Simulation summary

Compound; Symmetry; System; Theory; Result; measured
ZnMg2O3; I4/mmm; (001) biaxial strain, ε∥ = +1.6%; PBEsol; "lattice parameter a 3.044 Å; unit-cell parameter c 12.52 Å"; -
TiS3; P21/m; sheet, 1 layer; HSEsol; ionization potential 5.88 eV; -
Pb3Cd2MgO6; Imm2; -; rVV10; formation enthalpy -1.27 eV per atom; -
marcasite-type RuAs2; Pnnm; (010) surface, 15.4 Å film; r2SCAN; ionization potential 5.19 eV; -
ordered Ge2.5Si1.5C; Cm; Sb incorporated on the Ge sublattice (site 1 of 5), Sb doping level: 20%; PBE; density of states within about 0.4 eV of the Fermi energy 0.197 states/eV per atom; -
Al5GaN6; P3m1; neutral O in an interstitial position, relative to the pure elements, supercell of 48 atoms; PBEsol; formation energy E_f 1.23 eV; -
Hf3S5Se; R3; nanosheet, 2-layer slab; r2SCAN+D3(BJ); ionization potential 6.53 eV; -
hcp strontium; P6_3/mmc; -; PBEsol; mean atomic volume 52.3 Å^3/atom; Sr (Fm-3m): volume 56.32 Å³/atom (diffraction)